First-principles data

Compound	Symmetry	System	Theory	Result	expt.
Tl2TeBr6	P4/mnc	-	r2SCAN	magnetic moment 0.0 μB/atom	-
Ba2La2ZnW2O12	R-3	-	HSE06	theoretical least direct gap 4.75 eV	band gap = 3.75 eV (powder, diffuse reflectance)
Ba2ScVO6	Cmc2_1	-	HSE06	theoretical least direct gap 4.36 eV	-
LaWN3	Pna2_1	gap: G0W0, wavelength: 589, thickness: 500	r2SCAN	theoretical Kane energy of the transition across the least direct gap 0.00 eV	-
Be3CH2	P-62m	-	HSE06	theoretical least direct gap 2.33 eV	-
Fe2OF3	Amm2	-	r2SCAN+U	gain of a spin spiral over the lowest collinear order 6.8 meV per magnetic atom; twist of the spin spiral 320 ° per nm; period of the spin spiral 11 Å; angle from collinear of the spiral's nearest spins that turn 81 °	-
PbHfF6	R-3m	-	HSE06	theoretical least direct gap 7.30 eV	-
K2BeTe2	Ibam	-	r2SCAN	volume 33 Å³/atom	-
AcAuTe	Pnma	-	r2SCAN	volume 32 Å³/atom	-
In2CrTe4	I4/m	-	r2SCAN	magnetic moment 0.0 μB/atom	-
Mn5NiGa3	C2/m	-	PBE	magnetic moment 1.2 μB/atom	-
La3HfSb2As3	P63/mcm	-	r2SCAN	formation energy -1.4 eV/atom	-
ScZrF6	Fm-3m	-	PBE	bulk modulus 85 GPa	-
VMnOsSi	F-43m	-	PBE	magnetic moment 0.0 μB/atom	-
CrRe3Co2B3	Amm2	without spin polarization	r2SCAN	shear modulus 151 GPa; Young's modulus 399 GPa	-
PaRu3B	Pm-3m	-	r2SCAN	volume 15 Å³/atom	-
LiZr3S6	R-3	-	r2SCAN+rVV10	formation energy -1.8 eV/atom	-
At2ICl	Pm	-	r2SCAN+rVV10	formation energy -0.1 eV/atom	-
KAlH4	C2/c	-	DD-RSH-CAM	theoretical band gap 7.6 eV	-
Cu3Al2Te4I	I-4m2	-	r2SCANh	theoretical least direct gap 1.73 eV; density 5.34 g/cm³; energy above competing phases 17 meV/atom	-
FeGa3O6	Cm	-	r2SCAN	magnetic moment 0.0 μB/atom	-
tetragonal KAlF4	P4/mbm	-	PBE	formation energy -3.3 eV/atom	-
Cs2PtAs2	Cmcm	-	HSE06	theoretical least direct gap 1.79 eV	-
LuRuO3	Pnma	-	r2SCAN	largest atomic moment 0.59 μB; magnetisation 0.00 T; lead of parallel spins over the best other order -1.9 meV per magnetic atom	-
Tl2CuBeF6	P2_1/m	-	r2SCAN	magnetic moment 0.1 μB/atom	-
CdNpO4	Cmmm	-	r2SCAN	density 8.15 g/cm³; energy above competing phases -50 meV/atom; cohesive energy 5.28 eV/atom	-
KMg2Fe3S7	R3m	-	r2SCAN, by a search for non-collinear orders	net moment with spins free to turn 0.00 μB per formula unit	-
LiGe4P3	Amm2	-	r2SCAN	formation energy -0.1 eV/atom	-
Li4Mg2AlSi	R-3m	-	HSE06	volume 17 Å³/atom	-
Cu2B3PS4	P1	-	PBE	magnetic moment 0.0 μB/atom	-
TlLu(CO3)2	P21/m	-	PBE0	formation energy -2.0 eV/atom	-
chalcopyrite CuBS2	-	-	evGW0	theoretical band gap 2.7 eV	band gap = 3.61 eV (powder, UV-Vis diffuse reflectance)